| Formula | Symmetry | Case | Method | Remark | Result | experimental value |
|---|---|---|---|---|---|---|
| NO2 | P-1 | at 1.5 GPa | HSE06+D3 | - | computed bandgap 4.1 eV | - |
| CdMg7S6Se2 | P3m1, no. 156 | +3% (0001) biaxial strain | PBEsol | - | direction-averaged hole mass mh (harmonic mean) 0.708 m_0; E_strained − E_unstrained 12.02 meV atom⁻¹; mean biaxial stress (tension positive) 2.699 GPa | - |
| Ni6AlTe2 | I4mm, no. 107 | -1.5% strain applied along the [001] axis | PBEsol | - | volume 14 Å³/atom | - |
| Ta2Co5NiAl4 | I4/mmm, no. 139 | - | r2SCAN | - | DOS near EF (about ±0.4 eV) 0.529 states/eV per atom; G_Hill 116.1 GPa; Hill-averaged Young's modulus 293.9 GPa; elastic stiffness constant C11 351.8 GPa; elastic stiffness constant C12 129.6 GPa; elastic stiffness constant C13 146.1 GPa | - |
| CuNbO3 | P21/c, no. 14 | - | evGW@r2SCAN | - | optical absorption threshold at 10 per micron 2.077 eV; reflectivity at 589 nm 30.86 %; refractive index at a wavelength of 589 nm 3.418; Im(ñ) at 589 nm 0.506; refractive index at a wavelength of 193 nm 2.536; Im(ñ) at 193 nm 1.263 | - |
| Hf5Sb4 | I4/m, no. 87 | in the unit cell of Hf5Bi4 | HSE06 | - | DOS near EF (about ±0.2 eV) 0.711 states/eV per atom | - |
| Cd3ZnTe4 | R3m, no. 160 | - | r2SCAN | - | computed bandgap 1.1 eV | - |
| CoPt2Ni6 | C2/m | - | EAM (force field) | - | G_Hill 68.42 GPa; Hill-averaged Young's modulus 184.2 GPa; νH 0.346; polycrystalline longitudinal sound velocity 4.742 km/s; transverse elastic wave velocity in the polycrystal 2.301 km/s; Debye temperature from elastic constants 341.6 K | - |
| GST-124 | R-3m, no. 166 | +3% (0001) biaxial strain | PBEsol | - | DOS near EF (about ±0.2 eV) 0.459 states/eV per atom; mean biaxial stress (tension positive) 1.094 GPa | - |
| Sr2HfPtO6 | C2/m, no. 12 | P = 5 GPa | SOGGA | doubtful | CBM effective mass 0.48 m_0 | - |
| Cs2LiCoF6 | P-3m1 | - | HSE06 | doubtful: the run may have ended in a false, metastable or unconverged electronic or spin state | net spin moment 0.0 μB/atom | - |
| AlB2-type zirconium boride | P6/mmm, no. 191 | -1% strain applied along the [0001] axis | LDA | - | volume 10 Å³/atom | unstrained ZrB2 (P6/mmm): volume = 10.18 Å³/atom (diffraction) |
| FrRbK2Cl4 | P2/m, no. 10 | in the unit cell of CsRbK2Cl4 | HSE06 | - | optical absorption threshold at 10 per micron 7.030 eV; reflectivity at 589 nm 4.796 %; refractive index at a wavelength of 589 nm 1.561; Im(ñ) at 589 nm 0.000; refractive index at a wavelength of 193 nm 1.816; Im(ñ) at 193 nm 0.086 | - |
| HfZrW4Mo2C6 | Pm, no. 6 | - | PET-OMat-S (machine-learned potential) | - | minimum optical phonon frequency ω_min at the Γ point (imaginary modes negative) 54.92 1/cm | - |
| RbKH2I4 | I4, no. 79 | - | HSE06 | - | ΔHf -0.9 eV per atom | - |
| K2UBr6 | Fm-3m, no. 225 | - | TM | - | net spin moment 0.2 μB/atom | - |
| K2ZrTaO6 | Fm-3m | +0.75% biaxial strain in the (001) plane | HSEsol | - | volume 13 Å³/atom | - |
| Al2Si2O7 | Fd-3m | - | r2SCAN | without LO-TO splitting | highest phonon wavenumber at q = 0 (without LO–TO splitting) 997 1/cm | - |
| antiperovskite Li3SeH | - | -0.5% (111) biaxial strain | PET-OMat-S+D3(BJ) (machine-learned potential) | - | E_strained − E_unstrained 0.202 meV atom⁻¹; mean biaxial stress (tension positive) -0.598 GPa | - |
| Sn7C3 | Cm | - | mTASK | doubtful | DOS near EF (about ±0.2 eV) 0.162 states/eV per atom | - |
| RuCo6Ni | P4/mmm, no. 123 | - | SOGGA | - | computed bandgap 0.0 eV | - |
| Ba3SnS4 | P4/mmm, no. 123 | - | r2SCAN | - | unit-cell edge length a 4.457 Å; cell parameter along the c axis 12.56 Å; density 4.383 g/cm³; average nearest-neighbor distance 3.057 Å | - |
| LiBrF6 | R-3m, no. 166 | - | LDA | - | direction-averaged hole mass mh (harmonic mean) 3.284 m_0; elastic stiffness constant C11 66.06 GPa; elastic stiffness constant C12 29.38 GPa; elastic stiffness constant C13 15.53 GPa; elastic stiffness constant C33 80.26 GPa | - |
| CoPtNi6Si8 | Pm, no. 6 | - | r2SCAN | - | unit-cell edge length a 5.677 Å; cell parameter along the b axis 3.366 Å; cell parameter along the c axis 10.27 Å; density 7.031 g/cm³; average nearest-neighbor distance 2.276 Å; lattice parameter β (conventional cell) 90.23 ° | - |
| In2Al3N5 | C2/m, no. 12 | +1% (001) biaxial strain | r2SCAN | - | direction-averaged hole mass mh (harmonic mean) 0.600 m_0; E_strained − E_unstrained 2.407 meV atom⁻¹; mean biaxial stress (tension positive) 3.952 GPa | - |
| Ba5Mg | C2/m, no. 12 | - | AM05 | doubtful: it includes the strain energy of another functional's geometry | ΔHf 0.0 eV per atom | - |
| TaNb2Si3Ge3 | C2 | - | r2SCAN | - | DOS near EF (about ±0.2 eV) 0.365 states/eV per atom | - |
| LiHg2InS4 | Pmn21, no. 31 | - | HSE06 | - | computed lowest direct bandgap 1.878 eV | - |
| tantalum(IV) selenide | Fmm2, no. 42 | +2% (010) biaxial strain | LDA | - | DOS near EF (about ±0.2 eV) 0.872 states/eV per atom; average vF 2.546 10⁵ m/s | - |
| C29H23OP | Cc, no. 9 | P = 2 GPa | r2SCAN+D3(BJ) | without LO-TO splitting | highest phonon wavenumber at q = 0 (without LO–TO splitting) 3264 1/cm | - |
| Sn3S2Te4 | P3m1, no. 156 | in the unit cell of Zr3S2Te4 | HSE06+D3(BJ) | - | DOS near EF (about ±0.2 eV) 0.173 states/eV per atom | - |
| Ti3SbO2 | P-3m1, no. 164 | P = 9 GPa | PBEsol | - | DOS near EF (about ±0.2 eV) 0.787 states/eV per atom | - |